Computed values

CdZnGeSiO$_6$ in R3, substitutional Al on the Si site (Al$_\text{Si}$), 1 in 4
functional: r2SCAN
lattice parameter a: 4.977 angstrom
cell parameter along the c axis: 14.37 angstrom
⟨d$_{NN}$⟩ (dopant site, 6-fold coordination): 1.906 angstrom
relative change in mean atomic volume: 0.585 %

Sn$_3$Se$_2$Te in P$\bar{3}$m1, substitutional As on the Te site (As$_\text{Te}$), 1 in 4
functional: PBEsol
remark: doubtful: it includes the strain energy of another functional's geometry
substitution energy: 0.65 eV

ε-InSe, freestanding sheet, 2 layers
functional: HSE06@PBE
valence band maximum below the vacuum level: 5.99 eV

perovskite MgNaF$_3$ (001) surface in Pnma, 10.7 Å film
functional: PET-OMat-S (machine-learned potential)
surface formation energy: 0.63 J m-2

RbGeCl$_3$ (100) surface in P2$_1$/m, 16.4 Å film
functional: HSE06@PBE
calculated minimum direct band gap: 4.715 eV
experimental value: bulk RbGeCl3 (P21/m): optical gap 3.9 eV (powder, UV-visible absorption edge)

SnMg$_6$As in Amm2, substitutional Ag on the Mg site (Ag$_\text{Mg}$) (next to 10 Mg and 2 Sn), 8.33% Ag
functional: TPSS
N(E) within ~0.4 eV of E$_F$: 0.353 states/eV per atom

Si$_3$C in R3m, substitutional As on the Si site (As$_\text{Si}$) (next to 3 C), 1 in 21
functional: r2SCAN
lattice parameter a: 3.469 angstrom
cell parameter along the c axis: 17.38 angstrom
⟨d$_{NN}$⟩ (dopant site, 3-fold coordination): 2.418 angstrom
relative change in mean atomic volume: 2.902 %

Mg$_2$Li (10$\bar{1}$0) surface in R32, 4.7 Å film
functional: PET-MAD-S 1.6 (machine-learned potential)
surface formation energy: 0.70 J m-2

FeCo in R$\bar{3}$m, neutral missing Fe atom (v$_\text{Fe}$), 32-atom cell, Fe-rich
functional: MACE-MPA-0 (machine-learned potential)
energy of formation: 1.56 eV

rock-salt ScSb in Fm$\bar{3}$m
functional: PET-OMat-S (machine-learned potential)
enthalpy of formation: -0.93 eV/atom
experimental value: formation enthalpy -1.161 eV/atom (298 K, direct synthesis calorimetry)

MgNaAs in P4/nmm
functional: PBEsol
calculated largest eigenvalue gap in the neighborhood of the Fermi level: 0.897 eV
calculated E$_{LUMO}$ − E$_{HOMO}$: 0.897 eV

ordered Sn$_{0.25}$Ge$_{0.75}$ (11$\bar{2}$0) surface in P3m1, 8.3 Å film, hydrogen-capped
functional: r2SCAN
calculated E$_{gap}$: 1.40 eV